LDA run on Ba3SSe2 in P-3m1 finished: computed largest energy gap near the Fermi level = 1.810 eV, computed electronic gap between occupied and empty levels = 1.810 eV
r2SCANh run on FrAgGeF6 in P312, neutral interstitial fluorine, 27-atom cell finished: computed largest energy gap near the Fermi level = 3.614 eV, computed electronic gap between occupied and empty levels = 1.126 eV, total spin moment per cell = 1 Bohr magnetons, largest on-site spin moment = 0.324 Bohr magnetons
HSE06 run on InGaAl3N5 in Imm2, neutral antisite gallium on the indium sublattice, 50-atom cell finished: computed largest energy gap near the Fermi level = 3.389 eV, computed electronic gap between occupied and empty levels = 3.389 eV
HSE06 run on Li2ScRhO4 in P2/m finished: computed largest energy gap near the Fermi level = 3.133 eV, computed electronic gap between occupied and empty levels = 3.133 eV
r2SCAN+rVV10 run on CsScS2 in R3m, phosphorus on the sulfur site (site 2 of 2), 1 in 14 finished: computed largest energy gap near the Fermi level = 1.095 eV, computed electronic gap between occupied and empty levels = 0.409 eV
HSE06 run on La2MoO6 in P21/c finished: computed largest energy gap near the Fermi level = 3.885 eV, computed electronic gap between occupied and empty levels = 3.885 eV; vs expt.: La2MoO6 (I-42m): band gap = 3.65 eV (powder, absorption edge from reflection spectrum)
r²SCAN run on Pb5SnTe6 in P2/m, selenium on the tellurium site (site 2 of 4), 1 in 12 (remark: doubtful: the cells may differ in a second way, such as a distortion that only some of them made, so their differences needn't come from the stated change) finished: computed largest energy gap near the Fermi level = 0.810 eV, computed electronic gap between occupied and empty levels = 0.810 eV
HSE06 run on Ge5Si in R32, carbon on the silicon site, 1 in 8 finished: computed largest energy gap near the Fermi level = 0.480 eV, computed electronic gap between occupied and empty levels = 0.480 eV